HSE06 hybrid DFT run on Al₂C₃N₆ [No. 167] finished: computed least direct gap = 4.21 eV
HSE06 hybrid DFT run on potassium sodium zinc oxide KNaZn₃O₄ [No. 8] finished: computed least direct gap = 2.86 eV
HSE06 hybrid DFT run on InCdSbTe [No. 160] finished: computed least direct gap = 0.82 eV
HSE06 hybrid DFT run on AlLiAs₂O₇ [No. 5] finished: computed least direct gap = 5.70 eV
HSE06 hybrid DFT run on hexagonal GaInO₃ [No. 194] finished: computed least direct gap = 3.51 eV [experimental value: GaInO3 (β-Ga2O3 type, C2/m): band gap = 3.3 eV (approximate)]
HSE06 hybrid DFT run on barium strontium magnesium oxide BaSr₂MgO₄ [No. 65] finished: computed least direct gap = 4.02 eV
HSE06 hybrid DFT run on magnesium zirconium nitride Mg₄ZrN₄ [No. 2] finished: computed least direct gap = 2.54 eV
r2SCAN+U run on tetragonal calcium tungsten oxide finished: computed least direct gap = 4.68 eV
HSE06 hybrid DFT run on CdAg₂SiSeS₃ [No. 8] finished: computed least direct gap = 1.99 eV, density = 4.74 g/cm³, energy above competing phases = 25 meV/atom
HSE06 hybrid DFT run on SbSOF₉ [No. 62] finished: computed least direct gap = 7.22 eV
HSE06 hybrid DFT run on potassium aluminum telluride KAlTe₂ [No. 140] finished: computed least direct gap = 2.57 eV
HSE06 hybrid DFT run on NaKSO₄ [No. 156] finished: computed least direct gap = 7.13 eV
HSE06 hybrid DFT run on mercury zinc selenide HgZn₃Se₄ [No. 31] finished: computed least direct gap = 1.61 eV, computed band gap with spin-orbit coupling = 1.48 eV, density = 6.01 g/cm³, energy above competing phases = 10 meV/atom
HSE06 hybrid DFT run on Ca3Al2Ge3O12 [Ia-3d] finished: computed least direct gap = 5.68 eV [experimental value: optical gap = 6.0 eV (garnet, approximate, absorption edge near 210 nm, diffuse reflectance)]
HSE06 hybrid DFT run on HgSO₄ (mercuric sulfate) [No. 216] finished: computed least direct gap = 3.83 eV
HSE06 hybrid DFT run on Ag2MgSiSe3S [Pc] finished: computed least direct gap = 2.59 eV, computed band gap with spin-orbit coupling = 2.41 eV
HSE06 hybrid DFT run on ZrS₃ (zirconium trisulfide) [No. 11] finished: computed least direct gap = 2.07 eV, computed band gap with spin-orbit coupling = 1.93 eV [experimental value: smallest direct gap = 2.57 eV (ZrSe3 type, single crystal, E perpendicular to b, optical absorption), optical gap = 2.17 eV (monoclinic, single crystal, optical transmission)]
HSE06 hybrid DFT run on wurtzite-derived Mg₂SbN₃ [No. 36] finished: computed least direct gap = 2.70 eV
HSE06 hybrid DFT run on Sr₄SbAsO [No. 107] finished: computed least direct gap = 1.80 eV
HSE06 hybrid DFT run on vanadium molybdenum oxide V₃MoO₆ [No. 146] finished: computed least direct gap = 1.81 eV
HSE06 hybrid DFT run on sodium calcium bromide NaCaBr₃ [No. 148] finished: computed least direct gap = 5.79 eV
HSE06 hybrid DFT run on potassium platinum arsenide K₂PtAs₂ [No. 63] finished: computed least direct gap = 0.97 eV, computed band gap with spin-orbit coupling = 0.96 eV
HSE06 hybrid DFT run on wurtzite GaP [P63mc] finished: computed least direct gap = 2.20 eV [experimental value: GaP (wurtzite, P63mc): band gap = 2.13 eV (nanostructure, 4 K)]
r2SCAN+U run on magnesium iron chromium oxide MgFeCr₄O₈ [No. 216] finished: computed least direct gap = 2.07 eV
r2SCAN meta-GGA run on Al₂Se₂S [No. 44] finished: computed least direct gap = 2.75 eV
HSE06 hybrid DFT run on RhSbAs [No. 14] finished: computed least direct gap = 0.77 eV [experimental value: band gap = 0.4 eV (ceramic, 300 to 500 K, approximate thermal gap, sintered sample, resistivity vs temperature)]
HSE06 hybrid DFT run on GaCa₂SbN₄ [No. 31] finished: computed least direct gap = 2.15 eV
HSEsol run on Zn4TeSe3 [P-43m] finished: computed least direct gap = 2.01 eV, computed band gap with spin-orbit coupling = 1.81 eV, density = 5.49 g/cm³, energy above competing phases = 19 meV/atom
HSE06 hybrid DFT run on barium beryllium phosphide BaBe₂P₂ [No. 139] finished: computed least direct gap = 0.93 eV
HSE06 hybrid DFT run on FeBa₃SbO₇ [No. 107] finished: computed least direct gap = 2.95 eV
HSE06 hybrid DFT run on Rb₂GeS₃ [No. 12] finished: computed least direct gap = 3.48 eV
HSE06 hybrid DFT run on Gd₃SbO₇ [No. 63] finished: computed least direct gap = 4.94 eV